As measured, WS2 (P63/mmc) has a band gap of 1.4 eV (2H, bulk, indirect). With PBE0, we obtain for WS2 (space group P6_3/mmc) a theoretical largest energy gap near the Fermi level of 2.118 eV and a theoretical HOMO-LUMO gap of 2.118 eV.

When LaNbO4 (C2/c) is measured, the band gap is 4.35 eV (monoclinic fergusonite, powder, UV-vis diffuse reflectance). Calculations on fergusonite LaNbO4 with HSE06@PBE yield a theoretical largest energy gap near the Fermi level of 6.213 eV and a theoretical HOMO-LUMO gap of 6.213 eV.

With DFT (PBEsol), we obtain for a neutral Sc-on-Ta antisite (site 2 of 2) in LuScTa2O8 (space group P2) (cell size N_atoms = 24) a theoretical largest energy gap near the Fermi level of 4.249 eV and a theoretical HOMO-LUMO gap of 0.000 eV.

With DFT (PBEsol), we obtain for a Br dopant on a S site (next to 1 Cd and 3 Mg) in ordered Mg0.5Cd0.5S (space group R3m) (1 out of 14) a theoretical largest energy gap near the Fermi level of 1.659 eV and a theoretical HOMO-LUMO gap of 0.000 eV.

With DFT (PBEsol), we obtain for NiAs-type MgS (space group P63/mmc) a theoretical largest energy gap near the Fermi level of 3.350 eV and a theoretical HOMO-LUMO gap of 3.350 eV.

Calculations on a sheet of MoSSe (at an in-plane biaxial strain of +1%) with HSE06@PBE yield a theoretical largest energy gap near the Fermi level of 2.156 eV and a theoretical HOMO-LUMO gap of 2.156 eV.

Experiment gives undoped Bi2S3 (orthorhombic, Pnma) a band gap of 1.3 eV. Calculations on Sb substituting for S (3-fold site) in Bi2S3 (space group R-3m) (8.33% Sb) with r²SCAN+rVV10 yield a theoretical largest energy gap near the Fermi level of 0.506 eV and a theoretical HOMO-LUMO gap of 0.000 eV.

In the lab, undoped YNbO4 (C2/c) shows a band gap of 4.1 eV (powder, absorption edge and luminescence excitation). With DFT (PBE), we obtain for a neutral O-site vacancy (3-fold site) in YNbO4 (space group P2/c) (cell size N_atoms = 24) a theoretical largest energy gap near the Fermi level of 2.759 eV and a theoretical HOMO-LUMO gap of 0.610 eV.